Simulation summary

According to GAM, Ba2PtNiSb2 (P-6m2) has a formation energy from the elements of -0.50 eV per atom. At the r²SCAN+rVV10 level, CdI2-type silicon(IV) sulfide (remark: doubtful: it includes the strain energy of another functional's geometry) shows a formation energy from the elements of -0.71 eV per atom. When SiS2 (Ibam) is measured, the formation enthalpy is -250 kJ/mol (298 K, thermochemical tables). According to DFT-r2SCAN, CaB2Se4 (Cccm) has a formation energy from the elements of -0.77 eV per atom. At the DFT-HSE06 level, HgTaNi2 (P4/mmm) shows a formation energy from the elements of -0.09 eV per atom. At the r²SCAN+rVV10 level, Rh4NiCu5 (P3m1) (remark: doubtful: it includes the strain energy of another functional's geometry) shows a formation energy from the elements of 0.07 eV per atom. According to r²SCAN+rVV10, Ge2BiNbO6 (R3) has a formation energy from the elements of -1.75 eV per atom. At the AM05 level, NaBaTeF (P4/nmm) (remark: doubtful: it includes the strain energy of another functional's geometry) shows a formation energy from the elements of -2.20 eV per atom. According to DFT-r2SCAN, Sc2Pd3Au4 (C2/m) has a formation energy from the elements of -0.72 eV per atom. According to r²SCAN+D3(BJ), LaClAt2 (R3m) has a formation energy from the elements of -2.06 eV per atom. According to r²SCAN+rVV10, Sn3Ge12Si (R3m) has a formation energy from the elements of 0.06 eV per atom. At the DFT-r2SCAN level, Ge2MnReO6 (Fm-3m) (remark: doubtful) shows a formation energy from the elements of -1.13 eV per atom. According to SG4, RbKCu4Cl4I2 (Pm) has a formation energy from the elements of -0.86 eV per atom.